Calculated properties

- cubic Sc4As3N (space group Pm-3m): PBEsol Debye temperature from elastic constants 471.5 K
- tetragonal intermetallic IrRh4Al5 (space group P4/m): LAK (remark: doubtful: it includes the strain energy of another functional's geometry) heat of formation -1.1 eV per atom
- Pd2InGa (space group Fm-3m): rev-vdW-DF2 heat of formation -0.5 eV per atom
- ZrAuAl2 (space group P4/mmm): PET-OMAD-S (machine-learned potential) bulk modulus B_0 119 GPa
- orthorhombic AlGaB2P4 (space group Amm2), ε_biax = -3% in the (001) plane, all other strains zero: vdW-DF2 (remark: without LO-TO splitting) top zone-centre optical mode 668 cm^-1
- monoclinic TiSeTe (space group C2/m), at the lattice parameters of HfSeTe: N12 density of states within about 0.2 eV of the Fermi energy 0.421 states/eV per atom
- orthorhombic intermetallic TiAu5 (space group Cmmm): vdW-DF-C09 density of states within about 0.2 eV of the Fermi energy 0.759 states/eV per atom, spin polarization around the Fermi energy 27.65 %, maximum site-projected spin moment 0.492 Bohr magnetons
- orthorhombic AlGa3PAs3 (space group Amm2), biaxial ε_∥ = +1.5%, (001) plane: PBEsol volume 22 Å^3/atom
- tetragonal SrCsH2F (space group P4/mmm): HSE06 calculated energy band gap 3.8 eV
- rhombohedral In5N2P2As (space group R3m): HSEsol calculated energy band gap 0.0 eV
- orthorhombic Sb2O2S (space group Pnnm): OFR2 volume 17 Å^3/atom
- trigonal strontium silver sulfide (SrAg2S2) (space group P-3m1): PBEsol (remark: without LO-TO splitting) top zone-centre optical mode 259 cm^-1
- monoclinic Ge5SSe4 (space group C2/m): AM05 volume 21 Å^3/atom
- tetragonal silver indium gallium sulfide (Ag2InGaS4) (space group I-4): MACE-MPA-0 (machine-learned potential) heat of formation -0.5 eV per atom
- orthorhombic PbAg2Se2Te (space group Cmc2_1): PET-OMat-S (machine-learned potential) (remark: without LO-TO splitting) top zone-centre optical mode 167 cm^-1
- tetragonal sodium beryllium antimonide (NaBeSb) (space group P4/nmm): PBEsol stiffness matrix element C44 -0.66 GPa
- trigonal InB5P3Sb3 (space group P3m1): MACE-MPA-0 (machine-learned potential) bulk modulus B_0 60 GPa
- rhombohedral Al4InN2Sb3 (space group R3m): r²SCAN (remark: doubtful) density of states within about 0.2 eV of the Fermi energy 0.158 states/eV per atom
- orthorhombic strontium platinum oxide (Sr2PtO4) (space group Cmmm): r2SCAN+D3(BJ)-ATM volume 17 Å^3/atom
- cubic intermetallic MnRuPtAl (space group F-43m): r2SCAN+SOC magnetic moment 1.0 Bohr magnetons per atom
- tetragonal strontium nickel ruthenium germanide (SrNiRuGe2) (space group I-4m2): MACE-MPA-0 (machine-learned potential) bulk modulus B_0 68 GPa
- monoclinic hafnium molybdenum tin sulfide (HfMoSn2S8) (space group C2/m): r²SCAN d_min(Sn–first shell) 2.577 Å, longest Sn bond length in the first coordination shell 2.609 Å
- wurtzite beryllium oxide (space group P6_3mc), uniaxial strain ε = +2% along [1-100]: PBEsol volume 7 Å^3/atom [experiment: unstrained BeO (P63mc): volume = 6.90 Å³/atom (diffraction)]
- rhombohedral sodium silver fluoride (NaAgF6) (space group R-3): LDA mean clamped-ion dielectric constant 3.027, orientationally averaged refractive index in the long-wavelength limit 1.740, extraordinary minus ordinary refractive index -0.011, wavenumber of the lowest-lying optical phonon at the Brillouin zone centre (negative if imaginary) 99.12 cm^-1
- 2H-niobium disulfide (space group P6_3/mmc), uniaxial strain ε = +2% along [11-20]: MS-B86bl density of states within about 0.2 eV of the Fermi energy 0.905 states/eV per atom
- monoclinic ZnMoO4 (zinc molybdate) (space group P2/c), biaxial ε_∥ = -4.5%, (100) plane: PBEsol calculated energy band gap 2.1 eV [experiment: ZnMoO4 (P2/c): optical gap = 3.17 eV (at an unstated temperature, by optical absorption, on a powder of microcrystals)]
- Dy2CN2O2 (space group P-3m1), on the lattice of La2CN2O2: PBEsol+SOC calculated energy band gap 0.0 eV
- HgTe (space group P42/mnm), +0.5% biaxial strain in the (001) plane: LDA volume 36 Å^3/atom [experiment: unstrained HgTe (F-43m): volume = 33.70 Å³/atom (diffraction)]
- monoclinic intermetallic SrIrZn2 (space group Cm): PBEsol volume 22 Å^3/atom
- hexagonal intermetallic Ti2RhPtAl2 (space group P-6m2): PBEsol stiffness matrix element C33 261.2 GPa, stiffness matrix element C44 20.49 GPa, VRH Poisson's ratio 0.374, v_L (polycrystal) 5.294 km s⁻¹, transverse elastic wave velocity in the polycrystal 2.377 km s⁻¹, Debye temperature from elastic constants 326.0 K
- monoclinic sodium cadmium gallium telluride (NaCdGaTe3) (space group Cm): MACE-MPA-0 (machine-learned potential) wavenumber of the lowest-lying optical phonon at the Brillouin zone centre (negative if imaginary) 25.03 cm^-1
- tetragonal Ca2STe (space group P4/mmm): PBEsol+SOC calculated minimum direct energy gap 1.495 eV